DFT results

tetragonal Al4CuRu (space group #123)
functional: PBE
average DOS within approximately ±0.2 eV of the Fermi level: 0.345 states/eV per atom

monoclinic AgCl4In (space group #12)
functional: PBE+D3(BJ)
volume per atom: 25.1 Å^3/atom

cubic KTO, (001)-plane biaxial strain: -2%
functional: SevenNet-l3i5 (machine-learned potential)
remark: without LO-TO splitting
top zone-centre optical mode: 579 cm⁻¹
experiment: unstrained KTaO3 (Pm-3m): highest zone-centre phonon 543 cm⁻¹ (powder, 300 K, infrared reflectivity)

trigonal Cd2MgTe8Zn5 (space group #156)
functional: SevenNet-0 (machine-learned potential)
compression modulus: 40 GPa

rhombohedral Al3As3B2P2 (space group #160), (11-20)-plane biaxial strain: -2%
functional: PBE
c: 45.64 Å
D_calc: 3.563 g/cc
average nearest-neighbor distance ⟨dNN⟩: 2.169 Å
shortest As nearest-neighbour distance: 2.065 Å
d_max from As to its first coordination shell: 2.443 Å
strain component in the direction normal to (11-20): 1.211 %

Ga3Al3N5P (space group Cm), +3% biaxial strain in the (001) plane
functional: MACE-MPA-0 (machine-learned potential)
volume per atom: 13.1 Å^3/atom

rhombohedral BiLi2O6Sb (space group #146)
functional: PBEsol
enthalpy of formation: -1.53 eV per atom

monoclinic Mg4PdZn (space group #12), uniaxially strained by +0.5% along [010]
functional: SevenNet-l3i5 (machine-learned potential)
remark: doubtful: it relaxed to a cell whose proportions differ from the given one's by over 8%
strain-induced change in total energy: 0.031 meV/atom
uniaxial stress σ (positive in tension): 0.106 GPa

cubic GeMn3 (space group #221)
functional: PBE
magnetization M: 1.26 Bohr magnetons per atom
experiment: GeMn3 (D0_22, I4/mmm): saturation moment per atom 0.23 μB (298 K, composition Mn3.4Ge)

Sn2ZrTiO6 (space group Pmm2), +3% uniaxial strain along [001]
functional: optB88-vdW
remark: doubtful
electron band mass: 1.44 m_e

RuCoNiSi6 (space group P3m1), +1% uniaxial strain along [11-20]
functional: PBE
unit cell dimension a: 3.855 Å
c: 9.585 Å
D_calc: 5.173 g/cc
average nearest-neighbor distance ⟨dNN⟩: 2.337 Å
shortest Ru nearest-neighbour distance: 2.398 Å
d_max from Ru to its first coordination shell: 2.511 Å

trigonal Ge3S2Se (space group #164)
functional: PET-OMAD-S (machine-learned potential)
compression modulus: 69 GPa

rhombohedral AlGa2InO6 (space group #146), (0001)-plane biaxial strain: +1.2%
functional: HSE06@PBE
calculated smallest direct gap: 4.274 eV

trigonal C3HfMoTa (space group #156)
functional: r²SCAN
average DOS within approximately ±0.4 eV of the Fermi level: 0.362 states/eV per atom

CuCr2Se4 (space group Fd-3m)
functional: PBEsol
magnetization M: 0.74 Bohr magnetons per atom
experiment: saturation moment per atom 0.706 μB (normal spinel)

rhombohedral Ge3Sn (space group #160)
functional: PET-OMAD-S (machine-learned potential)
enthalpy of formation: 0.05 eV per atom

trigonal strontium disilicide (space group #164)
functional: PET-OMat-S (machine-learned potential)
compression modulus: 54 GPa
experiment: SrSi2 (SrSi2 type, P4332): bulk modulus 50.3 GPa

zinc-blende mercury selenide, at 0.5 GPa
functional: PBE
remark: without LO-TO splitting
top zone-centre optical mode: 115 cm⁻¹
experiment: HgSe (F-43m) at ambient pressure: highest zone-centre phonon 133 cm⁻¹ (90 K, Raman scattering)

LuTe2 (space group P4/nmm)
functional: SevenNet-l3i5 (machine-learned potential)
enthalpy of formation: -1.03 eV per atom

trigonal Cd4S3Se (space group #156)
functional: HSE06@PBE
calculated energy gap: 1.50 eV

CuZn3O4 (space group P3m1), on the lattice of CdZn3O4
functional: LDA
average DOS within approximately ±0.2 eV of the Fermi level: 0.468 states/eV per atom
largest single-site spin moment (m_max): 0.001 μ_B

rhombohedral InN2Sc (space group #166)
functional: r²SCAN
electron band mass: 0.47 m_e

trigonal AlIn5N6 (space group #157)
functional: PBE
D_calc: 6.302 g/cc
average nearest-neighbor distance ⟨dNN⟩: 2.064 Å
unit cell dimension a: 6.068 Å
c: 5.662 Å
⟨d⟩ from the In site to its 4 NNs: 2.186 Å

orthorhombic CMoSnTa (space group #25), in the GeMoCSn lattice
functional: PBE
average DOS within approximately ±0.2 eV of the Fermi level: 0.906 states/eV per atom
Fermi velocity averaged over the Fermi surface: 2.936 10⁵ m/s

monoclinic PtS2Se2Ti (space group #6)
functional: optB86b-vdW
harmonic average of the effective mass of holes over crystal directions: 0.658 m_e

orthorhombic La3N3O4Si2 (space group #71), under biaxial strain of +2.25% in the (001) plane, other dimensions fixed
functional: revTPSS
harmonic average of the effective mass of holes over crystal directions: 0.927 m_e

monoclinic CuFeO7P2 (space group #5)
functional: MACE-MPA-0 (machine-learned potential)
compression modulus: 89 GPa

rhombohedral GaN2Sc (space group #166)
functional: LDA
calculated energy gap: 1.36 eV

orthorhombic HfO8TiZr2 (space group #38)
functional: MACE-MPA-0+D3(BJ) (machine-learned potential)
enthalpy of formation: -3.47 eV per atom

Li2SnMoO6 (space group R-3), -4.5% biaxial strain in the (0001) plane
functional: LDA
lowest optical-branch frequency at the BZ center (negative for an imaginary mode): 175.7 cm⁻¹

rhombohedral BiLi2NbO6 (space group #148), (0001)-plane biaxial strain: +1%
functional: LDA (VWN)
electron band mass: 0.76 m_e

CuPt-ordered AsGa2Sb
functional: LDA
average DOS within approximately ±0.2 eV of the Fermi level: 0.039 states/eV per atom